| Compound | Space group | Case | Theory | Remark | Result | expt. |
|---|---|---|---|---|---|---|
| Ba4CaF10 | I4/m | - | hybrid DFT (HSE06) | - | E_f -4.02 eV per atom | - |
| Hf4SbAsP2 | P-6m2 | (11-20) slab, 9.3 Å film | DFT-PBEsol | - | average DOS within approximately ±0.2 eV of the Fermi level 0.465 states/eV per atom | - |
| Mg2SiO4 | P-3m1 | Ga substituting for Mg (site 1 of 2), 1 in 12 | hybrid DFT (HSE06) | doubtful: it includes the strain energy of another functional's geometry | energy of substitution 4.63 eV | - |
| MnMoP2 | P63/mmc | (11-20) slab, 8.0 Å film | DFT (r2SCAN) | doubtful: the cell isn't fully relaxed | surface energy per unit area 1.95 J m-2 | - |
| Co3Ni | Pmmn | - | mBEEF | doubtful: it includes the strain energy of another functional's geometry | E_f -0.05 eV per atom | - |
| La6InSn2 | P-62m | - | PET-OMat-S (machine-learned potential) | - | min. optical phonon freq. at Γ (imag. as negative) 31.89 cm^-1 | - |
| CuAl2-type Ta2Ni | - | (100) slab, 9.2 Å film | hybrid DFT (HSE06) | - | work function φ 3.63 eV | - |
| CoGaGe | - | slab model of the (110) surface, about 10 Å thick (on the ordered crystal's own axes), with Ni for the outermost Co | DFT-PBEsol | - | average DOS within approximately ±0.2 eV of the Fermi level 0.628 states/eV per atom | - |
| Sr3In2Sn2 | Immm | (010) slab, 9.8 Å film | DFT-PBEsol | - | average DOS within approximately ±0.2 eV of the Fermi level 0.561 states/eV per atom | - |
| Zr6AlGaP | P-6 | - | DFT (r2SCAN) | - | mass density 6.153 g/cc; average distance from each atom to its closest neighbor 2.802 Å; unit cell dimension a 7.517 Å; c 3.723 Å; average distance from Al to its 9 nearest neighbors 2.941 Å; average distance from Ga to its 9 nearest neighbors 2.911 Å | - |
| BaAg3In | I4mm | - | DFT (r2SCAN) | - | E_f -0.25 eV per atom | - |
| W6Mo | I4/mmm | (100) slab, 4.7 Å film | DFT-PBEsol | - | surface energy per unit area 4.29 J m-2 | - |
| ScZrIrAg | F-43m | (110) slab, 4.7 Å film | SG4 | doubtful: it includes the strain energy of another functional's geometry | surface energy per unit area 1.42 J m-2 | - |
| ScAgZn2 | Fm-3m | (110) slab, 13.5 Å film | HSE12s | - | average DOS within approximately ±0.2 eV of the Fermi level 0.291 states/eV per atom | - |
| LiBeAs | P63mc | (11-20) slab, 7.7 Å film | EV93 | - | electron affinity χ 2.63 eV | - |
| TaNb2VS10 | Pm | - | r²SCAN+D3(BJ) | - | E_f -0.83 eV per atom | - |
| Cd4HgS4Se | Cm | (010) surface, 8.3 Å film | AM05 | - | ionisation energy 5.76 eV | - |
| Fe6Ni8AlGa | Cmmm | - | MACE-MPA-0 (machine-learned potential) | - | average volume per atom 11.7 Å³ per atom | - |
| Nb2VPd9 | P4/mmm | Ti-on-Nb substitution, 1 in 4 | DFT (r2SCAN) | - | net spin magnetization integrated over the cell 5.558 μB; largest local magnetic moment (spin contribution) 2.276 μB | - |
| scheelite-type calcium molybdenum oxide | - | Pb-on-Mo substitution, 1 in 8 | DFT (LDA) | - | net spin magnetization integrated over the cell 2.001 μB; largest local magnetic moment (spin contribution) 0.421 μB | - |
| Bi2Se3 (bismuth triselenide) | P21/m | (100) slab, 21.7 Å film | hybrid DFT (HSE06) | - | ionisation energy 6.00 eV | - |
| 1T-Li2NiO2 | - | (0001) slab, 14.8 Å film | WC | - | electron affinity χ 1.01 eV | - |
| L12 TiAl3 | Pm-3m | - | rVV10 | - | average DOS within approximately ±0.4 eV of the Fermi level 0.554 states/eV per atom | - |
| Hf3Pt2Se10 | C2/m | two-dimensional structure, 2 layers | rVV10 | - | cleavage energy Ecl 0.40 J m-2 | - |
| K2HgCl4 | C2/m | - | DFT-PBEsol | - | average volume per atom 28.5 Å³ per atom | K2HgCl4 (Pnma): volume 30.60 Å³/atom (diffraction) |
| Ta2NbP3 | R32 | (10-10) surface, 9.9 Å film | r²SCAN+SOC | - | work function φ 4.14 eV | - |
| Cs2PtH4 | P42/mnm | (100) slab, 15.2 Å film | DFT (r2SCAN) | - | computed Eg (direct) 3.341 eV | - |
| MgZrSb | I4/mmm | (001) slab, 7.4 Å film | hybrid DFT (HSE06) | doubtful: it includes the strain energy of another functional's geometry | surface energy per unit area 0.56 J m-2 | - |
| Cu8Al | - | (100) film, about 8 Å thick ({110} on the underlying cubic axes), with Co for the outermost Cu | HSEsol | - | magnetization M 0.66 μB/atom | - |
| Cd2HgTe3 | C2 | neutral native Cd interstitial, 24-atom cell, from the pure elements | DFT (r2SCAN) | - | E_form 0.87 eV | - |
| Bi3InSb2Te9 | - | neutral Te vacancy (site 7 of 9) in a sheet, 30-atom cell | DFT (r2SCAN) | - | ionisation energy 4.94 eV | - |
| Ag2CuAlSe4 | I-4 | neutral Ag vacancy (site 1 of 2), 32-atom cell | DFT-PBEsol | - | average DOS within approximately ±0.4 eV of the Fermi level 0.665 states/eV per atom | - |